NiFe3B4 [Cm] (-0.5% uniaxial strain along [100]) was studied in GGA-PBE, where its lattice constant a equals 5.737 Å, its lattice constant b equals 5.985 Å, its lattice constant c equals 3.966 Å, its density equals 7.045 g/cm³, its mean distance to the nearest neighbour equals 1.965 Å and its shortest distance from Ni to its first shell of neighbours equals 2.117 Å.
Zn3MgO4 [P3m1] (+1.6% biaxial strain in the (0001) plane) was studied in r2SCAN meta-GGA, where its lattice constant a equals 3.303 Å, its lattice constant c equals 10.17 Å, its density equals 4.912 g/cm³, its mean distance to the nearest neighbour equals 1.984 Å, its shortest distance from Zn to its first shell of neighbours equals 1.986 Å and its longest distance from Zn to its first shell of neighbours equals 2.002 Å.
Within GGA-PBEsol, GeSi3 [Fmm2] (-0.5% uniaxial strain along [001]) is found to have a lattice constant a of 3.887 Å, a lattice constant b of 9.476 Å, a lattice constant c of 9.518 Å, a density of 2.972 g/cm³, a mean distance to the nearest neighbour of 2.364 Å and a shortest distance from Ge to its first shell of neighbours of 2.385 Å.
Within GGA-PBEsol, Cr3Ge [Pm-3n] is found to have a lattice constant a of 4.527 Å, a density of 8.182 g/cm³ and a mean distance to the nearest neighbour of 2.330 Å. As measured, Cr3Ge (Pm-3n) has a = 4.61 Å (cubic) and a density of 7.68 g/cm³ (cubic).
LiBaB3S6 [Cc] (+3% biaxial strain in the (001) plane) was studied in GGA-PBE, where its lattice constant a equals 15.66 Å, its lattice constant b equals 9.170 Å, its lattice constant c equals 8.419 Å, its density equals 2.342 g/cm³, its mean distance to the nearest neighbour equals 1.998 Å and its shortest distance from B to its first shell of neighbours equals 1.787 Å. In the lab, LiBaB3S6 (Cc) shows a = 15.116, b = 8.824, c = 8.179 Å (diffraction, on the paper's own axes).
Within GGA-PBE, AuCsSe [Cmcm] (+2.4% uniaxial strain along [100]) is found to have a lattice constant a of 7.533 Å, a lattice constant b of 8.754 Å, a lattice constant c of 7.336 Å, a density of 5.613 g/cm³, a mean distance to the nearest neighbour of 2.857 Å and a shortest distance from Se to its first shell of neighbours of 2.452 Å. In experiments on AuCsSe (Cmcm), a = 7.165, b = 8.625, c = 6.862 Å (diffraction, on the paper's own axes).
Within GGA-PBEsol, CrTi2Hf2C5 [R-3m] (+1% biaxial strain in the (0001) plane) is found to have a lattice constant a of 3.132 Å, a lattice constant c of 37.38 Å, a density of 8.860 g/cm³, a mean distance to the nearest neighbour of 2.173 Å, a shortest distance from C to its first shell of neighbours of 2.100 Å and a longest distance from C to its first shell of neighbours of 2.262 Å.
Within r²SCAN+D3(BJ), SnGeO3 [C2/m] (-0.75% biaxial strain in the (001) plane) is found to have a lattice constant a of 13.93 Å, a lattice constant b of 2.951 Å, a lattice constant c of 7.451 Å, a density of 5.874 g/cm³, a mean distance to the nearest neighbour of 1.927 Å and a shortest distance from Sn to its first shell of neighbours of 2.099 Å.
MnNbP [Pnma] was studied in GGA-PBE, where its lattice constant a equals 6.163 Å, its lattice constant b equals 3.580 Å, its lattice constant c equals 7.145 Å, its density equals 7.534 g/cm³ and its mean distance to the nearest neighbour equals 2.393 Å. Measurements on it find a = 6.166, b = 3.533, c = 7.22 Å (orthorhombic Pnma, 9 K, Pnma setting, diffraction, on the paper's own axes).
TiRuSrBaO6 [I-4m2] was studied in GGA-PBE, where its lattice constant a equals 5.638 Å, its lattice constant c equals 7.962 Å, its density equals 6.167 g/cm³ and its mean distance to the nearest neighbour equals 2.150 Å.
ZrHfC2 [R-3m] (-1.5% biaxial strain in the (0001) plane) was studied in GGA-PBEsol, where its lattice constant a equals 3.230 Å, its lattice constant c equals 32.42 Å, its density equals 9.989 g/cm³, its mean distance to the nearest neighbour equals 2.299 Å, its shortest distance from Zr to its first shell of neighbours equals 2.312 Å and its longest distance from Zr to its first shell of neighbours equals 2.315 Å.
Al8Mo3 [C2/m] (-3% uniaxial strain along [010]) was studied in r2SCAN meta-GGA, where its lattice constant a equals 9.240 Å, its lattice constant b equals 3.522 Å, its lattice constant c equals 10.14 Å, its density equals 5.164 g/cm³, its mean distance to the nearest neighbour equals 2.601 Å and its shortest distance from Mo to its first shell of neighbours equals 2.523 Å. As measured, unstrained Al8Mo3 (monoclinic, C2/m) has a density of 5.049 g/cm³ (phase stable above 1403 K, X-ray).
TiZrSi4 [F222] (+2.4% uniaxial strain along [100]) was studied in GGA-PBE, where its lattice constant a equals 5.090 Å, its lattice constant b equals 8.490 Å, its lattice constant c equals 8.753 Å, its density equals 4.415 g/cm³, its mean distance to the nearest neighbour equals 2.612 Å and its shortest distance from Ti to its first shell of neighbours equals 2.645 Å.
Within GGA-PBEsol, Al5InN6 [R3] is found to have a lattice constant a of 5.510 Å, a lattice constant c of 15.33 Å, a density of 4.125 g/cm³ and a mean distance to the nearest neighbour of 1.912 Å.
Within r2SCAN meta-GGA, NaCl-type barium sulfide (at 3 GPa) is found to have a lattice constant a of 6.297 Å, a density of 4.506 g/cm³, a mean distance to the nearest neighbour of 3.149 Å, a shortest distance from Ba to its first shell of neighbours of 3.149 Å, a longest distance from Ba to its first shell of neighbours of 3.149 Å and a change in volume of -5.702 %. When BaS (Fm-3m) at ambient pressure is measured, a = 6.389 Å (experiment) and the density is 4.25 g/cm³.
Within GGA-PBEsol, ZnMg3O4 [Pm-3m] is found to have a lattice constant a of 4.228 Å, a density of 4.445 g/cm³ and a mean distance to the nearest neighbour of 2.114 Å.
Within GGA-PBE, GaIn2P3 [P3m1] is found to have a lattice constant a of 4.108 Å, a lattice constant c of 10.09 Å, a density of 4.417 g/cm³ and a mean distance to the nearest neighbour of 2.479 Å.
MnNaF4 [P21/c] (spins alternating (001) planes) was studied in GGA-PBE, where its lattice constant a equals 5.849 Å, its lattice constant b equals 4.981 Å, its lattice constant c equals 5.943 Å, its density equals 3.118 g/cm³ and its mean distance to the nearest neighbour equals 1.937 Å. In the lab, MnNaF4 (P21/c) shows a = 5.736, b = 4.892, c = 5.748 Å (single crystal, single-crystal X-ray diffraction, on the paper's own axes).
Within rev-vdW-DF2, germanium difluoride [P212121] is found to have a lattice constant a of 4.569 Å, a lattice constant b of 5.193 Å, a lattice constant c of 7.959 Å, a density of 3.891 g/cm³, a mean distance to the nearest neighbour of 1.908 Å and a shortest distance from Ge to another atom of 1.901 Å. Measurements on GeF2 (P212121) find a = 4.682, b = 5.158, c = 8.312 Å (diffraction, on the paper's own axes) and a density of 3.64 g/cm³ (orthorhombic, 298 K).
Sn3Cu2Ag10Sb [Pm] (-0.8% uniaxial strain along [010]) was studied in r2SCAN meta-GGA, where its lattice constant a equals 6.042 Å, its lattice constant b equals 4.670 Å, its lattice constant c equals 10.31 Å, its density equals 9.611 g/cm³, its mean distance to the nearest neighbour equals 2.867 Å and its shortest distance from Sn to its first shell of neighbours equals 2.821 Å.
Within GGA-PBEsol, zinc metasilicate [Cm] (-1% biaxial strain in the (001) plane) is found to have a lattice constant a of 11.81 Å, a lattice constant b of 2.784 Å, a lattice constant c of 6.276 Å, a density of 4.786 g/cm³, a mean distance to the nearest neighbour of 1.737 Å and a shortest distance from Zn to its first shell of neighbours of 1.818 Å. As measured, unstrained ZnSiO3 (ilmenite, R-3) has a density of 5.253 g/cm³ (X-ray density, powder X-ray diffraction).
AlInPAs [P3m1] (-0.8% biaxial strain in the (0001) plane) was studied in GGA-PBE, where its lattice constant a equals 4.075 Å, its lattice constant c equals 6.834 Å, its density equals 4.184 g/cm³, its mean distance to the nearest neighbour equals 2.492 Å, its shortest distance from P to its first shell of neighbours equals 2.455 Å and its longest distance from P to its first shell of neighbours equals 2.582 Å.
Within GGA-PBE, BeCd2ZnSe4 [Pm] (+0.75% biaxial strain in the (100) plane) is found to have a lattice constant a of 6.796 Å, a lattice constant b of 4.119 Å, a lattice constant c of 7.140 Å, a density of 5.110 g/cm³, a mean distance to the nearest neighbour of 2.423 Å and a shortest distance from Cd to its first shell of neighbours of 2.613 Å.
NbTaAsP [Imm2] was studied in r2SCAN meta-GGA, where its lattice constant a equals 3.364 Å, its lattice constant b equals 3.414 Å, its lattice constant c equals 11.59 Å, its density equals 9.476 g/cm³, its mean distance to the nearest neighbour equals 2.557 Å and its shortest distance from Ta to its first shell of neighbours equals 2.561 Å.